When VZn (space group P21/m) (on the lattice of VCu) is calculated with optB88-vdW, the density of states N(E) averaged over approximately EF ± 0.2 eV is 0.815 states/eV per atom.
When NbTaMo2C4 (space group Pmm2) is calculated with DFT-PBEsol, the volumetric mass density is 10.10 g/cc, the mean nearest-neighbour (NN) spacing is 2.182 angstrom, the cell length a is 3.105 angstrom, the unit-cell parameter b is 4.400 angstrom, the unit-cell edge length c is 6.187 angstrom and the average Mo-site bond length (6 nearest neighbors) is 2.188 angstrom.
We ran DFT-PBEsol on delafossite InAgO2 (space group R-3m) (under uniaxial strain of -3% in the [11-20] direction, other dimensions fixed) (remark: without LO-TO splitting) and found that its highest optical phonon frequency at Γ is 622 cm^-1. Experiment gives unstrained InAgO2 (3-layer polytype, R-3m) a highest zone-centre phonon of 614 cm⁻¹ (powder, Raman).
We ran DFT-r2SCAN on BaMgPt2In (space group I-4m2) and found that its V/N is 23.4 Å^3/atom.
We ran MEAM (force field) on Pt2Mo-type Ni2V (+0.8% biaxial strain parallel to (010)) (remark: doubtful: it relaxed to a cell whose proportions differ from the given one's by over 8%) and found that its V/N is 12.3 Å^3/atom. Experiment gives unstrained Ni2V (Immm) a volume of 11.57 Å³/atom (diffraction).
When Zn2Ba2Sb2O (space group P63/mmc) is calculated with DFT-r2SCAN, the V/N is 26.5 Å^3/atom.
When SrCa2Si (space group P4/mmm) is calculated with HSE12s, the wavenumber of the lowest-lying optical phonon at the Brillouin zone centre (negative if imaginary) is 58.65 cm^-1.
When CdZn3Te4 (space group Amm2) is calculated with Stillinger-Weber (force field), the wavenumber of the lowest-lying optical phonon at the Brillouin zone centre (negative if imaginary) is 24.36 cm^-1.